Calculated properties

Crystal, Symmetry, measured, Method, Result
monoclinic SiAs, No. 12, -, r2SCAN+rVV10, 3p orbital population per Si atom (occupied states) 2.6; 4s orbital population per As atom (occupied states) 1.7; band center ε_4s − E_VBM of occupied As states -10.61 eV; 4p orbital population per As atom (occupied states) 3.5; band center ε_4p − E_VBM of occupied As states -3.28 eV
Ba₃P₄O₁₃, No. 1, -, r2SCAN, electron effective mass at 15° from [111] 0.49 m_e; electron effective mass at 14° from [101̄] 0.50 m_e; electron effective mass at 2° from [11̄0] 0.57 m_e
intermetallic Sc₃Al₄, No. 71, -, r2SCAN, single-crystal elastic constant C44 69.9 GPa; single-crystal elastic constant C55 48.8 GPa; single-crystal elastic constant C66 88.7 GPa
Na2Fe(PO4)F, Pbcn, -, HSE06, calculated energy gap 3.68 eV
radium technetium fluoride Ra₂TcF₈, No. 12, -, r2SCAN, onset of opposite-spin states below the top of the valence band 1.50 eV; onset of opposite-spin states above the bottom of the conduction band 1.13 eV
intermetallic IrZn₄Ga, No. 15, -, r2SCAN, unscreened Drude plasma frequency ħω_p 2.81 eV; lowest principal unscreened plasma frequency 2.57 eV; lowest-energy plasmon 14.92 eV; solar-weighted absorptance of an optically thick sample 43 %; visible transmittance T_vis at a film thickness of 10 nm 16 %; bandwidth of hyperbolic dispersion 0.00 eV
intermetallic TiV₂Pt, No. 131, -, r2SCAN, ε2^inter(3 eV) 14; ε2^inter(5 eV) 9.8
strontium iridium oxide SrIrO₃, No. 15, "SrIrO3 (Pnma): band gap = 0 eV (a metal, no gap)", HSE06, calculated energy gap 0.00 eV